Computed values

Q: What does HSE06@PBE give for beta-tridymite silica (P6_3/mmc)?
A: The calculated direct gap Eg,dir is 7.207 eV.
When SiO2 (P42/mnm) is measured, the optical gap is 8.75 eV (single crystal, 290 K, optical absorption threshold).

Task: estimate the DFT (PBEsol) result for lead fluoride (Fm-3m).
Answer: calculated direct gap Eg,dir 4.454 eV
In the lab, it shows a band gap of 5.84 eV (298 K, reflectance).

Task: estimate the B3LYP result for Ba3WS6 (Fm-3m) (at 3 GPa).
Answer: calculated direct gap Eg,dir 1.167 eV

Task: estimate the HSE06@PBE result for Mg2CdZn3O6 (Cm) ([001] axis strained uniaxially by -2.25%).
Answer: calculated direct gap Eg,dir 2.834 eV

Q: What does WC give for Y2O2Se (I4/mmm)?
A: The calculated direct gap Eg,dir is 2.485 eV.

Task: estimate the GW (G₀W₀@PBEsol) result for B6N5P (R3) (biaxially strained by -3.6% in the (0001) plane).
Answer: calculated direct gap Eg,dir 4.628 eV

Task: estimate the GW (G₀W₀@PBE) result for Al2AsSb (P-4m2) (+2% uniaxial strain along [110], other dimensions held).
Answer: calculated direct gap Eg,dir 1.132 eV

Q: What does PBE0 give for In2GaPSb2 (I-4m2) ([001] axis strained uniaxially by +1%)?
A: The calculated direct gap Eg,dir is 0.964 eV.

Task: estimate the GFN1-xTB (tight binding) result for ordered Ge0.5Si2.5N4 (Pm) (ε_biax = +3% in the (001) plane, all other strains zero).
Answer: calculated direct gap Eg,dir 3.431 eV

Q: What does GW (G₀W₀@PBE) give for AgLiTa2O6 (Cmmm) (P = 6 GPa)?
A: The calculated direct gap Eg,dir is 2.795 eV.

Q: What does WC give for ordered CdSe0.5Te0.5 (P3m1)?
A: The calculated direct gap Eg,dir is 0.151 eV.

Q: What does DFT (PBEsol) give for Li2CuCl3 (P-3m1) (using the Li2CuBr3 cell parameters)?
A: The calculated direct gap Eg,dir is 1.655 eV.